Simulation summary

Task: estimate the rev-vdW-DF2 result for Pt3SSe3Te2 [P3m1, no. 156].
Answer: bulk modulus 46 GPa

Q: What does MACE-MPA-0 (machine-learned potential) give for AlGa2InO6 [R-3, no. 148] (remark: without LO-TO splitting)?
A: The highest zone-center phonon is 659 cm-1.

Q: What does PET-OMat-S (machine-learned potential) give for CoFe2Ge [P4/mmm, no. 123] (at the lattice parameters of Fe2SiGe)?
A: The lowest optical phonon at the zone centre (negative if imaginary) is 49.72 cm⁻¹.

Q: What does MACE-MPA-0 (machine-learned potential) give for Zn2HfSnO6 [R3]?
A: The formation energy is -2.2 eV/atom.

Q: What does TM give for AlNbO4 [Cmmm, no. 65]?
A: The theoretical band gap is 1.4 eV.

Q: What does PBEsol give for Ca2NiSbO6 [Fm-3m]?
A: The shear modulus (Hill average) is 71.93 GPa, the Young's modulus (Hill average) is 189.1 GPa, the elastic constant C11 is 325.1 GPa, the elastic constant C12 is 91.88 GPa, the elastic constant C44 is 51.51 GPa and the highest zone-centre vibration of the computed cell is 767.0 cm⁻¹.

Q: What does HSE06 give for C2NbTi3 [Pm, no. 6]?
A: The volume is 13 Å³/atom.

Q: What does PBEsol give for CMoNZr [P-6, no. 174] (remark: without LO-TO splitting)?
A: The highest zone-center phonon is 815 cm-1.

Task: estimate the PBEsol result for F2LaLuSe2 [Amm2, no. 38].
Answer: volume 23 Å³/atom

Task: estimate the PBEsol result for ordered Si0.5Ge0.5 [C2/m, no. 12].
Answer: volume 21 Å³/atom

Task: estimate the r²SCAN result for CaGeIn4O8 [R3m].
Answer: lowest optical phonon at the zone centre (negative if imaginary) 92.63 cm⁻¹

Q: What does LDA give for Zr2N2O [I4/mmm]?
A: The volume is 17 Å³/atom.

Q: What does LAK give for BeMgN2Sr [I4mm, no. 107]?
A: The hole mass (harmonic mean over directions) is 0.739 m_e.

Q: What does r²SCAN give for Hg3SSe2 [C2/c]?
A: The volume is 28 Å³/atom.

Task: estimate the HSE06 result for ordered Ga0.25Al0.75N [P-43m, no. 215].
Answer: theoretical band gap 4.7 eV
Measurements on Ga0.25Al0.75N (alloy, wurtzite, P63mc) find a band gap of 5.25 eV (film, 300 K, deep-UV photoluminescence).

Task: estimate the HSE06 result for L21 AlCo2Mn (remark: doubtful: the average over energy may be far from the value at the Fermi level itself, and can even change the other way).
Answer: density of states within about 0.2 eV of the Fermi level 0.429 states/eV per atom